First-principles data

Task: estimate the r²SCAN+rVV10 result for orthorhombic AgCs$_2$Se$_4$V (Fddd).
Answer: shear modulus 6 GPa and Young's modulus 15 GPa

Q: What does HSE06 hybrid DFT give for orthorhombic O$_7$Sn$_4$Zn$_3$ (Cmc2$_1$)?
A: The volume is 17.2 Å³ per atom.

Task: estimate the DFT (PBEsol) result for rhombohedral Bi$_3$Ca$_3$Na (R3c).
Answer: shear modulus 7 GPa and Young's modulus 21 GPa

Q: What does r2SCAN meta-GGA give for monoclinic Ca$_2$FGa$_2$InO$_{12}$Si$_3$ (P2$_1$/m)?
A: The net magnetic moment is 0.00 μB per atom.

Task: estimate the r2SCAN meta-GGA result for tetragonal As$_2$Co$_2$MnZr (I$\bar{4}$2d).
Answer: largest atomic moment 3.66 μB, magnetisation 0.38 T, size of the spin polarisation at Fermi level 100 % and lead of parallel spins over the best other order 50 meV per magnetic atom

Q: What does HSE06 hybrid DFT give for orthorhombic ordered Hf$_{1.5}$Ti$_{0.5}$ON$_2$ (Ibca)?
A: The volume is 12.1 Å³ per atom.

Task: estimate the r2SCAN meta-GGA result for tetragonal ISnY (P4/nmm).
Answer: width of the hyperbolic range of photon energy 0.80 eV, chroma C* 7, lightness L* 66, redness a* -5, yellowness b* -5 and least plasma energy over polarisations 0.59 eV

Task: estimate the r²SCAN+U result for tetragonal La$_4$Ni$_3$O$_8$ (I4/mmm).
Answer: free path beyond which half of the heat is carried at 300 K by the Boltzmann equation in r2SCAN+U 14.2 nm and share of the heat-carrying phonons' scattering that is by four-phonon collisions at 300 K by the Boltzmann equation in r2SCAN+U 9.4 %

Task: estimate the r2SCAN meta-GGA result for BaNi2P8 (Imm2).
Answer: density 3.85 g/cm³, energy above competing phases 167 meV/atom, cohesive energy 3.88 eV/atom and states at Fermi level 0.18 per eV per atom

Task: estimate the r²SCAN+rVV10 result for the (11-23) surface of SiClF3 (R3m).
Answer: surface energy 0.09 J/m²

Q: What does r2SCAN meta-GGA give for a (11$\bar{3}$) slab of monoclinic B$_8$V$_3$ (C2/m)?
A: The work function is 4.66 eV.

Q: What does HSE06 hybrid DFT give for Be3AlPSe3 (Pmc21)?
A: The theoretical band gap is 3.51 eV.

Q: What does DFT-LDA give for hexagonal PbTl (P6$_3$/mmc)?
A: The volume is 28.1 Å³ per atom.

Q: What does HSE06 hybrid DFT give for monoclinic Ge$_4$O$_{18}$Si$_5$ (C2/c)?
A: The theoretical band gap is 5.86 eV.

Task: estimate the r²SCAN with the gap of HSE06, with independent particles result for monoclinic Ca$_3$Lu$_2$Mo$_3$O$_{20}$Ta$_2$ (C2/c).
Answer: highest principal long-wave refractive index 2.07 and energy of the single oscillator that stands for its dispersion 9.1 eV

Task: estimate the r2SCAN meta-GGA result for cubic ErHg$_2$Li (Fm$\bar{3}$m).
Answer: resistivity at 300 K of a square wire 8 nm wide in r2SCAN 30.5 μΩ cm

Q: What does r²SCAN+rVV10 give for In2Ge3SiS2 (P3m1)?
A: The theoretical least direct gap is 0.83 eV.

Q: What does r2SCAN meta-GGA give for tetragonal Ba$_8$GeMn (P4/nmm) (wavelength: 555, thickness: 10)?
A: The least plasma energy over polarisations is 0.12 eV, the ratio of the second-greatest to the greatest of the three principal plasma energies is 1, the reflectance at 555 nm is 49 %, the plasmonic quality −ε1/ε2 at 555 nm is 0.46, the lightness L* is 75 and the redness a* is -1.

Task: estimate the r2SCAN meta-GGA result for CaMg2Bi2 (P-3m1).
Answer: volume 30.1 Å³ per atom
As measured, CaMg2Bi2 (P-3m1) has a volume of 29.76 Å³/atom (diffraction).

Q: What does r2SCAN meta-GGA give for rhombohedral Hf$_4$Ir$_4$Pt$_3$Sb$_7$Sc$_3$ (R3m)?
A: The formation energy is -1.15 eV per atom.

Q: What does r2SCAN meta-GGA give for tetragonal Ag$_2$S$_4$SiSr (I$\bar{4}$2m)?
A: The density is 4.35 g/cm³, the energy above competing phases is -13 meV/atom and the cohesive energy is 4.02 eV/atom.
In experiments on Ag2S4SiSr (I-42m), the density is 4.379 g/cm³ (tetragonal, X-ray density).

Q: What does DFT (PBEsol) give for tetragonal CCdSc$_2$ (P4/nmm)?
A: The formation energy is -0.40 eV per atom.

Q: What does evGW0 from r²SCAN give for wurtzite-derived Mg$_2$N$_3$P?
A: The least direct gap by evGW0 is 6.80 eV.

Q: What does r2SCAN meta-GGA give for Ti3Cu5ZnIn (R3m) (remark: the magnetic order is undecided)?
A: The largest atomic moment is 0.45 μB, the magnetisation is 0.00 T, the size of the spin polarisation at Fermi level is 0.00 % and the lead of parallel spins over the best other order is -1 meV per magnetic atom.

Task: estimate the HSE06 hybrid DFT result for PbLaInTe3 (Imm2).
Answer: theoretical least direct gap 0.94 eV

Q: What does r2SCAN meta-GGA give for the (100) surface of Ba2Ru3O9 (I23)?
A: The work function is 3.02 eV.

Task: estimate the r2SCAN meta-GGA result for rhombohedral B$_2$CaO$_6$Si (R$\bar{3}$).
Answer: density 3.28 g/cm³, energy above competing phases 64 meV/atom and cohesive energy 6.49 eV/atom

Q: What does r²SCAN+rVV10 give for tetragonal Fe$_2$Nb$_2$SnTe (P$\bar{4}$m2)?
A: The volume is 17.2 Å³ per atom.

Q: What does r²SCAN+rVV10 give for orthorhombic ordered YSe$_{0.75}$S$_{0.25}$ (Cmmm)?
A: The net magnetic moment is 0.00 μB per atom.

Task: estimate the HSE06 hybrid DFT result for rhombohedral O$_3$RaTi (R3m).
Answer: theoretical band gap 4.41 eV

Q: What does r²SCAN+U give for Rb2V2WTeO12 (C2)?
A: The shear modulus is 46 GPa and the Young's modulus is 118 GPa.

Q: What does r²SCAN, from the Fermi surface give for cubic C$_4$Hf$_3$Sc (Pm$\bar{3}$m)?
A: The mean plasma frequency is 5.04 eV.